Calculated properties

Formula, Symmetry, Case, Functional, Result, expt.
Al3Cu2, Immm, -, PBEsol, unit-cell parameter a 2.731 Å; unit-cell edge length b 3.623 Å; unit-cell parameter c 13.96 Å; density 4.999 g/cc; average distance from each atom to its closest neighbor 2.631 Å; minimum first-shell distance around Al 2.623 Å, -
Cr3Bi2SbO9, C2/m, -, PBE+U, unit-cell parameter a 17.80 Å; unit-cell edge length b 7.890 Å; unit-cell parameter c 5.531 Å; β (conventional cell) 107.9 degrees, -
SnZrSr2O6, I4/m, -, PBEsol, unit-cell parameter a 5.710 Å; unit-cell parameter c 8.240 Å; density 5.949 g/cc; average distance from each atom to its closest neighbor 2.165 Å; minimum first-shell distance around Sr 2.600 Å; distance from Sr to its farthest first-shell neighbor 2.855 Å, -
LiMgSn, P63/mmc, -, PBEsol, unit-cell parameter a 4.893 Å; unit-cell parameter c 6.233 Å; density 3.853 g/cc; average distance from each atom to its closest neighbor 2.922 Å, -
MoK2Cl3Br3, R3m, -1.5% uniaxial strain along [0001], PBE, unit-cell parameter a 7.358 Å; unit-cell parameter c 17.49 Å; density 3.161 g/cc; average distance from each atom to its closest neighbor 2.710 Å; minimum first-shell distance around K 3.572 Å; distance from K to its farthest first-shell neighbor 3.683 Å, -
VNbO4, Cmmm, -4.5% uniaxial strain along [100], PBEsol, unit-cell parameter a 6.272 Å; unit-cell edge length b 6.600 Å; unit-cell parameter c 3.052 Å; density 5.463 g/cc; average distance from each atom to its closest neighbor 1.953 Å; minimum first-shell distance around O 1.939 Å, -
lithium indate, I41/amd, -, PBEsol, unit-cell parameter a 4.339 Å; unit-cell parameter c 9.268 Å; density 5.852 g/cc; average distance from each atom to its closest neighbor 2.174 Å; minimum first-shell distance around O 2.174 Å; distance from O to its farthest first-shell neighbor 2.179 Å, "a = 4.316, c = 9.347 Å (tetragonal, α-LiFeO2 type, X-ray diffraction)"
orthorhombic tridymite (silicon dioxide), C2221, -, PBE, unit-cell parameter a 5.046 Å; unit-cell edge length b 8.925 Å; unit-cell parameter c 8.380 Å; density 2.115 g/cc; average distance from each atom to its closest neighbor 1.620 Å; minimum nearest-neighbour distance for Si 1.616 Å, "a = 5.034, b = 8.755, c = 8.212 Å (diffraction, on the paper's own axes), density 2.26 g/cm³ (α-tridymite)"
Sr2AsF, P4/mmm, -2% biaxial strain in the (001) plane, PBEsol, unit-cell parameter a 4.898 Å; unit-cell parameter c 4.098 Å; density 4.547 g/cc; average distance from each atom to its closest neighbor 2.635 Å; minimum first-shell distance around As 3.193 Å; distance from As to its farthest first-shell neighbor 3.193 Å, -
Mn2Hf, P63/mmc, -, LDA, unit-cell parameter a 4.780 Å; unit-cell parameter c 7.953 Å; density 12.17 g/cc; average distance from each atom to its closest neighbor 2.506 Å; minimum first-shell distance around Hf 2.805 Å; distance from Hf to its farthest first-shell neighbor 2.972 Å, "a = 4.995, c = 8.213 Å (MgZn2 type, X-ray powder diffraction)"
Sn5Cu6, C2/c, +3% biaxial strain in the (001) plane, r2SCAN, unit-cell parameter a 11.33 Å; unit-cell edge length b 7.500 Å; unit-cell parameter c 9.599 Å; density 8.040 g/cc; average distance from each atom to its closest neighbor 2.620 Å; minimum first-shell distance around Cu 2.568 Å, "Sn5Cu6 (C2/c): a = 11.022, b = 7.282, c = 9.827 Å (on the paper's own axes); unstrained Sn5Cu6 (η, P63/mmc): density 8.27 g/cm³"
P4S5, P21/m, -, r2SCAN+D3(BJ), unit-cell parameter a 6.360 Å; unit-cell edge length b 10.85 Å; unit-cell parameter c 6.598 Å; density 2.305 g/cc; average distance from each atom to its closest neighbor 2.107 Å; β (conventional cell) 115.9 degrees, "density 2.26 g/cm³ (β, single crystal, X-ray density, X-ray diffraction)"